{"compound": "rock-salt NbC", "space_group": "Fm-3m", "system": "-1.6% biaxial strain in the (001) plane", "method": "PET-OMat-S (machine-learned potential)", "mean atomic volume [Å³/atom]": 11.2, "experiment": "unstrained NbC (Fm-3m): volume = 11.16 Å³/atom (diffraction)"}
{"compound": "O3-NaScO2", "space_group": "R-3m", "system": "+2% biaxial strain in the (0001) plane", "method": "DFT (PBEsol)", "frequency of the lowest Γ-point optical mode (negative values denote imaginary frequencies) [cm^-1]": 160.0, "orientation-averaged phonon thermal conductivity at 300 K [W m⁻¹ K⁻¹]": 8.674, "in-plane (⊥ c) lattice thermal conductivity at 300 K [W m⁻¹ K⁻¹]": 10.74, "isotopically pure lattice thermal conductivity κ_pure at 300 K, averaged over x, y and z [W m⁻¹ K⁻¹]": 8.677}
{"compound": "ordered Hf0.5Zr0.5N", "space_group": "P4/mmm, #123", "method": "DFT (PBE)", "remark": "doubtful: it includes the strain energy of another functional's geometry", "mixing enthalpy with respect to Fm-3m ZrN and Fm-3m HfN [meV per atom]": -12.94}
{"compound": "PdTe2", "space_group": "P-3m1", "method": "DFT (PBEsol)", "cell parameter a [Å]": 4.039, "length of lattice vector c [Å]": 5.073, "ρ_calc [g/cc]": 8.377, "average nearest-neighbor distance [Å]": 2.697, "experiment": "a = 4.037, c = 5.126 Å (Cd(OH)2 type, 293 K, X-ray powder diffraction), density = 8.29 g/cm³ (CdI2 type, polycrystal)"}
{"compound": "ordered Mg0.5Cd0.5O", "space_group": "P4/mmm, #123", "method": "DFT-LDA", "mean atomic volume [Å³/atom]": 11.2}
{"compound": "rock-salt hafnium(IV) carbide", "space_group": "Fm-3m, #225", "system": "(001)-plane biaxial strain: +1%", "method": "r2SCAN meta-GGA", "density of states N(E) averaged over approximately E_F ± 0.2 eV [states/eV per atom]": 0.122, "elastic strain energy [meV per atom]": 4.354, "direction-averaged in-plane stress σ_ip (positive for tension) [GPa]": 5.470}
{"compound": "α-Sn", "space_group": "Fd-3m", "method": "DFT (PBEsol)", "ρ_calc [g/cc]": 5.636, "average nearest-neighbor distance [Å]": 2.832, "cell parameter a [Å]": 6.541, "smallest separation between any tin atom and another atom [Å]": 2.832, "experiment": "density = 5.8 g/cm³ (gray tin, diamond type), a = 6.489 Å (298 K, semiconducting form)"}
{"compound": "rutile SnO2", "space_group": "P42/mnm", "system": "at 1.5 GPa", "method": "DFT (PBE)", "CBM effective mass [m_e]": 0.19, "experiment": "SnO2 (P42/mnm) at ambient pressure: electron mass = 0.3 m_e (density-of-states)"}
{"compound": "AlB2N2P", "space_group": "I-4m2, #119", "system": "ε = -3.6% along [100], all other strain components zero", "method": "DFT (PBEsol)", "harmonic mean of the directional hole effective masses [m_e]": 0.311, "elastic strain energy [meV per atom]": 19.06, "σ_uniaxial (tensile > 0) [GPa]": -18.74}
{"compound": "TaW2Mo", "space_group": "F-43m, #216", "method": "DFT (PBEsol)", "remark": "doubtful", "electron-phonon resistivity at 300 K [μΩ cm]": 4.6}
{"compound": "silver aluminium oxide", "space_group": "P6_3/mmc, #194", "method": "DFT (PBEsol)", "polycrystalline shear modulus in the Voigt-Reuss-Hill approximation [GPa]": 64.18, "VRH Young's modulus [GPa]": 171.2, "elastic stiffness coefficient c11 [GPa]": 303.2, "elastic stiffness coefficient c12 [GPa]": 86.02, "elastic stiffness coefficient c13 [GPa]": 73.59}
{"compound": "MgMoN2", "space_group": "P6_3/mmc, #194", "system": "(0001)-plane biaxial strain: +2%", "method": "HSE06@PBE", "calculated smallest direct gap [eV]": 2.198}
{"compound": "zirconium(IV) oxide", "space_group": "P4_2/nmc, #137", "system": "ε = +3% along [110], all other strain components zero", "method": "DFT-LDA", "remark": "doubtful", "harmonic mean of the directional hole effective masses [m_e]": 1.341}
{"compound": "iridium(IV) oxide", "space_group": "P4_2/mnm, #136", "system": "at 3 gigapascals", "method": "DFT-LDA", "mean atomic volume [Å³/atom]": 10.2, "experiment": "IrO2 (P42/mnm) at ambient pressure: volume = 10.68 Å³/atom (diffraction)"}
{"compound": "Mo2CSi", "space_group": "P-6m2, #187", "method": "PET-OMAD-S (machine-learned potential)", "frequency of the lowest Γ-point optical mode (negative values denote imaginary frequencies) [cm^-1]": 198.2}
{"compound": "ScGaAlN3", "space_group": "P3m1, #156", "method": "DFT (PBEsol)", "frequency of the lowest Γ-point optical mode (negative values denote imaginary frequencies) [cm^-1]": 134.7, "average high-frequency dielectric constant": 8.001, "average linear thermal expansion coefficient at 300 K [ppm/K]": 9.053, "linear thermal expansion coefficient perpendicular to the c axis at 300 K [ppm/K]": 8.824, "CTE ∥ c at 300 K [ppm/K]": 9.512, "Gruneisen gamma at 300 K": 1.962}
{"compound": "quartz (silicon(IV) oxide)", "space_group": "P3_121, #152", "system": "(0001)-plane biaxial strain: +1.5%", "method": "DFT (PBEsol)", "out-of-plane strain ε_⊥ for the (0001) orientation [%]": -0.177}
{"compound": "ordered In0.5Ga0.5Te", "space_group": "P4/mmm, #123", "method": "DFT (PBE)", "mean atomic volume [Å³/atom]": 29.0}
{"compound": "Sr3CaF8", "space_group": "Pm-3m", "method": "DFT-LDA", "mixing enthalpy with respect to Fm-3m CaF2 and Fm-3m SrF2 [meV per atom]": 11.19}
{"compound": "CdTl2Te4", "space_group": "I-4, #82", "method": "DFT (PBEsol)", "remark": "without LO-TO splitting", "maximum zone-center phonon frequency (no LO-TO splitting) [cm^-1]": 152}
{"compound": "NbRuAgAl", "space_group": "I-4m2", "method": "PET-OMat-S (machine-learned potential)", "elastic stiffness coefficient c11 [GPa]": 171.1, "elastic stiffness coefficient c12 [GPa]": 220.0, "elastic stiffness coefficient c13 [GPa]": 126.0, "elastic stiffness coefficient c33 [GPa]": 192.6, "elastic stiffness coefficient c44 [GPa]": 42.47}
{"compound": "ordered AlAs0.5Sb0.5", "space_group": "P-4m2, #115", "method": "DFT (PBEsol)", "CBM effective mass [m_e]": 0.13}
{"compound": "RbLiSe", "space_group": "P4/nmm, #129", "system": "lattice fixed to that of RbLiS", "method": "r2SCAN meta-GGA", "remark": "doubtful", "CBM effective mass [m_e]": 0.58}
{"compound": "Cu3Ga2", "space_group": "R-3m, #166", "method": "DFT (PBEsol)", "density of states N(E) averaged over approximately E_F ± 0.2 eV [states/eV per atom]": 0.239, "unscreened plasma energy averaged over polarisation directions [eV]": 7.415, "ω_p (basal plane) [eV]": 7.831, "c-axis Drude plasma frequency [eV]": 6.504, "bulk resistivity × MFP, directional mean [10⁻¹⁶ Ω m²]": 10.51, "ρλ perpendicular to the c-axis [10⁻¹⁶ Ω m²]": 9.378}
{"compound": "TaMoC2", "space_group": "P-3m1, #164", "method": "DFT (PBEsol)", "mean atomic volume [Å³/atom]": 10.9}
{"compound": "nickel disilicide", "space_group": "Fm-3m, #225", "system": "at 5 gigapascals", "method": "DFT (PBE)", "mean atomic volume [Å³/atom]": 13.1, "experiment": "NiSi2 (Fm-3m) at ambient pressure: volume = 13.17 Å³/atom (diffraction)"}
{"compound": "delafossite CuGaO2", "space_group": "R-3m", "system": "-1.2% biaxial strain in the (0001) plane", "method": "PET-OMat-S (machine-learned potential)", "orientation-averaged phonon thermal conductivity at 300 K [W m⁻¹ K⁻¹]": 20.84, "in-plane (⊥ c) lattice thermal conductivity at 300 K [W m⁻¹ K⁻¹]": 15.43, "c-axis κ_lat at 300 K [W m⁻¹ K⁻¹]": 31.66, "isotopically pure lattice thermal conductivity κ_pure at 300 K, averaged over x, y and z [W m⁻¹ K⁻¹]": 21.17}
{"compound": "cubic KSF", "space_group": "Fm-3m, #225", "system": "at 3 gigapascals", "method": "DFT (PBEsol)", "mean atomic volume [Å³/atom]": 13.2, "experiment": "K2SiF6 (Fm-3m) at ambient pressure: volume = 14.99 Å³/atom (diffraction)"}
{"compound": "rutile magnesium difluoride", "space_group": "P4_2/mnm, #136", "system": "+2% strain applied along the [001] axis", "method": "DFT (PBEsol)", "frequency of the lowest Γ-point optical mode (negative values denote imaginary frequencies) [cm^-1]": 80.42, "orientation-averaged phonon thermal conductivity at 300 K [W m⁻¹ K⁻¹]": 17.85, "in-plane (⊥ c) lattice thermal conductivity at 300 K [W m⁻¹ K⁻¹]": 15.16, "c-axis κ_lat at 300 K [W m⁻¹ K⁻¹]": 23.23, "isotopically pure lattice thermal conductivity κ_pure at 300 K, averaged over x, y and z [W m⁻¹ K⁻¹]": 18.09, "experiment": "unstrained MgF2 (P42/mnm): thermal conductivity = 14.7 W/(m K) (polycrystal, hot-pressed), thermal conductivity = 21 W/(m K) (single crystal, in the basal plane); unstrained MgF2 (rutile, P42/mnm): thermal conductivity = 21 W/(m K) (single crystal, along c, 300 K)"}
{"compound": "TiTaIr2", "space_group": "P4/mmm", "method": "DFT (PBE)", "remark": "doubtful: it includes the strain energy of another functional's geometry", "formation energy [eV atom⁻¹]": -0.73}
{"compound": "Zr2HfC3", "space_group": "I4/mmm", "method": "DFT (PBEsol)", "remark": "without LO-TO splitting", "maximum zone-center phonon frequency (no LO-TO splitting) [cm^-1]": 604}
{"compound": "yuanjiangite (AuSn)", "method": "DFT (PBEsol)", "density of states N(E) averaged over approximately E_F ± 0.2 eV [states/eV per atom]": 0.318, "mean Fermi speed [10⁵ m/s]": 11.39}